Simulation summary

According to DFT-HSE06, a (110) film of Ir2ZnAl (about 13 Å thick) has a calculated VBM–CBM gap of 0.00 eV.
At the DFT-HSE06 level, the (100) surface of FrGaP (space group Immm) (3.9 Å film) shows a calculated VBM–CBM gap of 2.16 eV.
According to DFT-HSE06, the (101) surface of MgTi2Ir2 (space group P4/mbm) (10.9 Å film) has a calculated VBM–CBM gap of 0.00 eV.
According to r2SCAN+D4, the CdZn2S2Se (11-20) surface (space group R3m) (film thickness 3.9 Å) has a calculated VBM–CBM gap of 3.02 eV.
At the GW (G0W0 from r2SCAN) level, Hf3SnO8 (space group P-43m) shows a calculated VBM–CBM gap of 5.97 eV.
According to DFT-HSE06, the CrMoCN (11-20) surface (space group P3m1) (film thickness 7.0 Å) has a calculated VBM–CBM gap of 0.00 eV.
At the DFT-r2SCAN level, ZrV6Mn2 (space group C2/m) shows a calculated VBM–CBM gap of 0.00 eV.
According to HSEsol+SOC, an ultrathin sheet of Hf2Pt3S7Se3 (space group Cm) (layer number N = 1) has a calculated VBM–CBM gap of 1.45 eV.
According to DFT-PBEsol, the RhSn2 (101) surface (space group I4/mcm) (film thickness 8.5 Å) has a calculated VBM–CBM gap of 0.00 eV. Experimentally, bulk RhSn2 (C16, I4/mcm) has a band gap of 0 eV (a metal, no gap).
At the DFT-r2SCAN level, the (101) surface of Hf5Te4 (space group I4/m) (7.0 Å film) shows a calculated VBM–CBM gap of 0.00 eV.
According to DFT-HSE06, cubic BaZrO3 (space group Pm-3m) has a calculated VBM–CBM gap of 4.73 eV. In experiments on it, the band gap is 4.93 eV (powder, diffuse reflectance).
According to DFT-PBEsol, YCu2Ga2 (space group P4/nmm) has a calculated VBM–CBM gap of 0.00 eV.
At the DFT-r2SCAN level, the (110) surface of Mg3ZrAu2 (space group Pmc21) (8.1 Å film) shows a calculated VBM–CBM gap of 0.00 eV.
According to MGGAC, PrCo2B2 (space group I4/mmm) has a calculated VBM–CBM gap of 0.00 eV.
At the DFT-HSE06 level, Zr4TiC5 (space group I4/mmm) shows a calculated VBM–CBM gap of 0.00 eV.
At the BEEF-vdW level, the (110) surface of Sr3BeN2O (space group P4/mmm) (13.2 Å film) shows a calculated VBM–CBM gap of 0.78 eV.
According to DFT-HSE06, CaPtAl4 (space group Cmcm) has a calculated VBM–CBM gap of 0.00 eV.
At the AM05 level, a film, in (001) orientation, of PtPd8Sn2 (around 12 Å in thickness, indices relative to the ordered structure's axes, outermost Pd exchanged for Ni) shows a calculated VBM–CBM gap of 0.00 eV.
At the HSE06+D3(BJ) level, an ultrathin sheet of gray As (space group R-3m) (layer count 4) shows a calculated VBM–CBM gap of 0.00 eV. In the lab, bulk As (grey amorphous) shows a band gap of 1.2 eV (300 K).
According to HISS, a sheet of WSTe (space group R3m) (2 layers) has a calculated VBM–CBM gap of 1.18 eV.
At the M06 level, InAl3AsSb3 (space group Pm) shows a calculated VBM–CBM gap of 1.24 eV.
According to DFT-HSE06, a film, in (110) orientation, of LaYInGa (~8 Å thick, outermost In replaced by Sn) has a calculated VBM–CBM gap of 0.00 eV.
At the DFT-PBEsol level, a film, in (100) orientation, of CuNb2O6 (around 11 Å in thickness, indices relative to the ordered structure's axes, outermost O exchanged for Se) (remark: doubtful) shows a calculated VBM–CBM gap of 0.00 eV.
According to DFT-HSE06, the Cd4ZnS4Te (100) surface (space group I-4m2) (film thickness 4.1 Å) has a calculated VBM–CBM gap of 2.23 eV.
According to SCAN+rVV10, Mg2ZnS2Se (space group Cmc21) has a calculated VBM–CBM gap of 3.25 eV.
At the HSE12 level, BeCd2O3 (space group Cmc21) shows a calculated VBM–CBM gap of 2.64 eV.
According to GW (G0W0 from r2SCAN), Ga8Te5Se2S (space group Pm) has a calculated VBM–CBM gap of 1.39 eV.
According to GW (G0W0 from r2SCAN), the TiSi2C3 (010) surface (space group Imm2) (film thickness 9.6 Å) has a calculated VBM–CBM gap of 1.24 eV.
At the sX-LDA level, the In2AsBi (110) surface (space group I-42d) (film thickness 4.6 Å) shows a calculated VBM–CBM gap of 1.37 eV.
According to DFT-PBEsol, the (110) surface of Co4PdAl5 (space group P4/mmm) (4.0 Å film) has a calculated VBM–CBM gap of 0.00 eV.
At the HSE12s level, the Al5P2As2Sb (010) surface (space group Cm) (film thickness 8.0 Å) shows a calculated VBM–CBM gap of 1.70 eV.
At the HISS level, an ultrathin sheet of ZrTeHI (space group R3m) (layer number N = 1) shows a calculated VBM–CBM gap of 2.48 eV.